Within r2SCAN+U, NaCo2As3O10 (#2) is found to have a ratio of bulk to shear moduli (K/G) of 2.05, a v_l of 5.23 km s⁻¹, a transverse sound velocity of 2.84 km s⁻¹, an average elastic wave velocity v_m of 3.17 km s⁻¹, a T_D of 407 K and a minimum lattice contribution to the thermal conductivity of 1.1 W/(m K).
Within r2SCAN+rVV10, Cd2TeS (R3m) is found to have a ratio of bulk to shear moduli (K/G) of 3.46, a v_l of 3.58 km s⁻¹, a transverse sound velocity of 1.64 km s⁻¹, an average elastic wave velocity v_m of 1.84 km s⁻¹, a T_D of 178 K and a minimum lattice contribution to the thermal conductivity of 0.40 W/(m K).
Within r²SCAN, HoPt3 (Pm-3m) (remark: metallic, and in good metals electrons carry most of the heat) is found to have a ratio of bulk to shear moduli (K/G) of 2.42, a v_l of 4.04 km s⁻¹, a transverse sound velocity of 2.09 km s⁻¹, an average elastic wave velocity v_m of 2.34 km s⁻¹, a T_D of 271 K and a minimum lattice contribution to the thermal conductivity of 0.69 W/(m K).
Within r²SCAN, Sc9Mg3O2 (P-3m1) (remark: metallic, and in good metals electrons carry most of the heat) is found to have a ratio of bulk to shear moduli (K/G) of 1.46, a v_l of 6.75 km s⁻¹, a transverse sound velocity of 4.04 km s⁻¹, an average elastic wave velocity v_m of 4.47 km s⁻¹, a T_D of 492 K and a minimum lattice contribution to the thermal conductivity of 1.1 W/(m K).
η-Ti3Cu3O was studied in r²SCAN (remark: metallic, and in good metals electrons carry most of the heat), where its ratio of bulk to shear moduli (K/G) equals 2.03, its v_l equals 6.44 km s⁻¹, its transverse sound velocity equals 3.51 km s⁻¹, its average elastic wave velocity v_m equals 3.92 km s⁻¹, its T_D equals 503 K and its minimum lattice contribution to the thermal conductivity equals 1.4 W/(m K).
Within r²SCAN, C12A7 electride (Ca6Al7O16) (remark: metallic, and in good metals electrons carry most of the heat) is found to have a ratio of bulk to shear moduli (K/G) of 1.95, a v_l of 8.17 km s⁻¹, a transverse sound velocity of 4.51 km s⁻¹, an average elastic wave velocity v_m of 5.03 km s⁻¹, a T_D of 608 K and a minimum lattice contribution to the thermal conductivity of 1.6 W/(m K).
Within r²SCAN, HfNbGe2Sb2 (P4mm) (remark: metallic, and in good metals electrons carry most of the heat) is found to have a ratio of bulk to shear moduli (K/G) of 1.41, a v_l of 5.02 km s⁻¹, a transverse sound velocity of 3.03 km s⁻¹, an average elastic wave velocity v_m of 3.35 km s⁻¹, a T_D of 368 K and a minimum lattice contribution to the thermal conductivity of 0.84 W/(m K).
Within r²SCAN, Cu2SnSeS2 (Cmc21) is found to have a ratio of bulk to shear moduli (K/G) of 2.53, a v_l of 4.55 km s⁻¹, a transverse sound velocity of 2.31 km s⁻¹, an average elastic wave velocity v_m of 2.59 km s⁻¹, a T_D of 279 K and a minimum lattice contribution to the thermal conductivity of 0.67 W/(m K).
Ti3Ni2Rh2 (#12) was studied in r²SCAN (remark: metallic, and in good metals electrons carry most of the heat), where its ratio of bulk to shear moduli (K/G) equals 3.37, its v_l equals 5.74 km s⁻¹, its transverse sound velocity equals 2.65 km s⁻¹, its average elastic wave velocity v_m equals 2.98 km s⁻¹, its T_D equals 371 K and its minimum lattice contribution to the thermal conductivity equals 1.1 W/(m K).
Within r²SCAN, Pd4Si (#43) (remark: metallic, and in good metals electrons carry most of the heat) is found to have a ratio of bulk to shear moduli (K/G) of 6.74, a v_l of 4.37 km s⁻¹, a transverse sound velocity of 1.54 km s⁻¹, an average elastic wave velocity v_m of 1.75 km s⁻¹, a T_D of 210 K and a minimum lattice contribution to the thermal conductivity of 0.67 W/(m K).
CaPd5In2 (#139) was studied in r²SCAN (remark: metallic, and in good metals electrons carry most of the heat), where its ratio of bulk to shear moduli (K/G) equals 3.33, its v_l equals 4.07 km s⁻¹, its transverse sound velocity equals 1.89 km s⁻¹, its average elastic wave velocity v_m equals 2.12 km s⁻¹, its T_D equals 244 K and its minimum lattice contribution to the thermal conductivity equals 0.65 W/(m K).
Within r²SCAN, BaCo8P4 (#87) (remark: metallic, and in good metals electrons carry most of the heat) is found to have a ratio of bulk to shear moduli (K/G) of 1.91, a v_l of 6.03 km s⁻¹, a transverse sound velocity of 3.35 km s⁻¹, an average elastic wave velocity v_m of 3.73 km s⁻¹, a T_D of 469 K and a minimum lattice contribution to the thermal conductivity of 1.3 W/(m K).
KFeBr3 (Pnma) was studied in r2SCAN+U+rVV10, where its ratio of bulk to shear moduli (K/G) equals 1.84, its v_l equals 3.27 km s⁻¹, its transverse sound velocity equals 1.83 km s⁻¹, its average elastic wave velocity v_m equals 2.04 km s⁻¹, its T_D equals 202 K and its minimum lattice contribution to the thermal conductivity equals 0.43 W/(m K).
GdFeC2 (#38) was studied in r²SCAN (remark: metallic, and in good metals electrons carry most of the heat), where its ratio of bulk to shear moduli (K/G) equals 1.59, its v_l equals 5.92 km s⁻¹, its transverse sound velocity equals 3.46 km s⁻¹, its average elastic wave velocity v_m equals 3.84 km s⁻¹, its T_D equals 489 K and its minimum lattice contribution to the thermal conductivity equals 1.3 W/(m K).
Within r2SCAN+rVV10, BaSrRu2Si2 (P4mm) (remark: metallic, and in good metals electrons carry most of the heat) is found to have a ratio of bulk to shear moduli (K/G) of 1.18, a v_l of 3.39 km s⁻¹, a transverse sound velocity of 2.14 km s⁻¹, an average elastic wave velocity v_m of 2.35 km s⁻¹, a T_D of 234 K and a minimum lattice contribution to the thermal conductivity of 0.48 W/(m K).
Ti3Sb (Pm-3n) was studied in r²SCAN (remark: metallic, and in good metals electrons carry most of the heat), where its ratio of bulk to shear moduli (K/G) equals 1.87, its v_l equals 5.78 km s⁻¹, its transverse sound velocity equals 3.23 km s⁻¹, its average elastic wave velocity v_m equals 3.59 km s⁻¹, its T_D equals 409 K and its minimum lattice contribution to the thermal conductivity equals 1.0 W/(m K). In experiments on it, the Debye temperature is 251 K (polycrystal, calorimetric, T³ term of the low-temperature heat capacity).
Within r²SCAN, LaY5Al4 (#123) (remark: metallic, and in good metals electrons carry most of the heat) is found to have a ratio of bulk to shear moduli (K/G) of 1.53, a v_l of 4.63 km s⁻¹, a transverse sound velocity of 2.74 km s⁻¹, an average elastic wave velocity v_m of 3.03 km s⁻¹, a T_D of 305 K and a minimum lattice contribution to the thermal conductivity of 0.64 W/(m K).
BaIrPd2In4 (#166) was studied in r²SCAN (remark: metallic, and in good metals electrons carry most of the heat), where its ratio of bulk to shear moduli (K/G) equals 2.27, its v_l equals 3.49 km s⁻¹, its transverse sound velocity equals 1.84 km s⁻¹, its average elastic wave velocity v_m equals 2.06 km s⁻¹, its T_D equals 215 K and its minimum lattice contribution to the thermal conductivity equals 0.49 W/(m K).
Within r²SCAN, CrMnFe2 (F-43m) (remark: metallic, and in good metals electrons carry most of the heat) is found to have a ratio of bulk to shear moduli (K/G) of 1.53, a v_l of 5.50 km s⁻¹, a transverse sound velocity of 3.25 km s⁻¹, an average elastic wave velocity v_m of 3.60 km s⁻¹, a T_D of 463 K and a minimum lattice contribution to the thermal conductivity of 1.2 W/(m K).
Within r²SCAN, CuAgZn6 (Pmm2) (remark: metallic, and in good metals electrons carry most of the heat) is found to have a ratio of bulk to shear moduli (K/G) of 2.19, a v_l of 4.56 km s⁻¹, a transverse sound velocity of 2.43 km s⁻¹, an average elastic wave velocity v_m of 2.71 km s⁻¹, a T_D of 335 K and a minimum lattice contribution to the thermal conductivity of 0.90 W/(m K).
Within r2SCAN+U, Mg14CoMnO16 (#123) is found to have a ratio of bulk to shear moduli (K/G) of 1.35, a v_l of 9.25 km s⁻¹, a transverse sound velocity of 5.65 km s⁻¹, an average elastic wave velocity v_m of 6.24 km s⁻¹, a T_D of 879 K and a minimum lattice contribution to the thermal conductivity of 2.6 W/(m K).
Within r²SCAN, Pd8Si2P (#12) (remark: metallic, and in good metals electrons carry most of the heat) is found to have a ratio of bulk to shear moduli (K/G) of 4.34, a v_l of 4.87 km s⁻¹, a transverse sound velocity of 2.04 km s⁻¹, an average elastic wave velocity v_m of 2.31 km s⁻¹, a T_D of 283 K and a minimum lattice contribution to the thermal conductivity of 0.84 W/(m K).
Within r²SCAN, Sc2Te2S2O13 (#2) is found to have a ratio of bulk to shear moduli (K/G) of 1.21, a v_l of 4.64 km s⁻¹, a transverse sound velocity of 2.91 km s⁻¹, an average elastic wave velocity v_m of 3.20 km s⁻¹, a T_D of 401 K and a minimum lattice contribution to the thermal conductivity of 1.0 W/(m K).
AgPd2S3 (#164) was studied in r²SCAN, where its ratio of bulk to shear moduli (K/G) equals 3.08, its v_l equals 3.93 km s⁻¹, its transverse sound velocity equals 1.87 km s⁻¹, its average elastic wave velocity v_m equals 2.10 km s⁻¹, its T_D equals 237 K and its minimum lattice contribution to the thermal conductivity equals 0.61 W/(m K).
LaMnCuGe2 (#119) was studied in r²SCAN (remark: metallic, and in good metals electrons carry most of the heat), where its ratio of bulk to shear moduli (K/G) equals 1.58, its v_l equals 4.89 km s⁻¹, its transverse sound velocity equals 2.86 km s⁻¹, its average elastic wave velocity v_m equals 3.17 km s⁻¹, its T_D equals 355 K and its minimum lattice contribution to the thermal conductivity equals 0.83 W/(m K).
FeV2O5 (#63) was studied in r2SCAN+U, where its ratio of bulk to shear moduli (K/G) equals 2.43, its v_l equals 8.20 km s⁻¹, its transverse sound velocity equals 4.23 km s⁻¹, its average elastic wave velocity v_m equals 4.73 km s⁻¹, its T_D equals 630 K and its minimum lattice contribution to the thermal conductivity equals 1.9 W/(m K).
Within r2SCAN+U, ZnMn3Fe8O16 (R3m) is found to have a ratio of bulk to shear moduli (K/G) of 2.61, a v_l of 7.26 km s⁻¹, a transverse sound velocity of 3.65 km s⁻¹, an average elastic wave velocity v_m of 4.09 km s⁻¹, a T_D of 548 K and a minimum lattice contribution to the thermal conductivity of 1.6 W/(m K).
Within r2SCAN+rVV10, C6H6CaCl2N2O (Pc) is found to have a ratio of bulk to shear moduli (K/G) of 2.53, a v_l of 3.76 km s⁻¹, a transverse sound velocity of 1.91 km s⁻¹, an average elastic wave velocity v_m of 2.14 km s⁻¹, a T_D of 272 K and a minimum lattice contribution to the thermal conductivity of 0.76 W/(m K).
Th2S3 (#62) was studied in r²SCAN, where its ratio of bulk to shear moduli (K/G) equals 2.06, its v_l equals 4.53 km s⁻¹, its transverse sound velocity equals 2.46 km s⁻¹, its average elastic wave velocity v_m equals 2.74 km s⁻¹, its T_D equals 285 K and its minimum lattice contribution to the thermal conductivity equals 0.64 W/(m K).
Within r²SCAN, Co5Pd (C2/m) (remark: metallic, and in good metals electrons carry most of the heat) is found to have a ratio of bulk to shear moduli (K/G) of 2.25, a v_l of 5.75 km s⁻¹, a transverse sound velocity of 3.04 km s⁻¹, an average elastic wave velocity v_m of 3.40 km s⁻¹, a T_D of 446 K and a minimum lattice contribution to the thermal conductivity of 1.3 W/(m K).
Mg5ZnIn2 (I4/mmm) was studied in r²SCAN (remark: metallic, and in good metals electrons carry most of the heat), where its ratio of bulk to shear moduli (K/G) equals 2.28, its v_l equals 4.25 km s⁻¹, its transverse sound velocity equals 2.24 km s⁻¹, its average elastic wave velocity v_m equals 2.50 km s⁻¹, its T_D equals 268 K and its minimum lattice contribution to the thermal conductivity equals 0.63 W/(m K).
Within r²SCAN, PdCu2Zn5 (#139) (remark: metallic, and in good metals electrons carry most of the heat) is found to have a ratio of bulk to shear moduli (K/G) of 3.79, a v_l of 4.50 km s⁻¹, a transverse sound velocity of 1.99 km s⁻¹, an average elastic wave velocity v_m of 2.25 km s⁻¹, a T_D of 283 K and a minimum lattice contribution to the thermal conductivity of 0.85 W/(m K).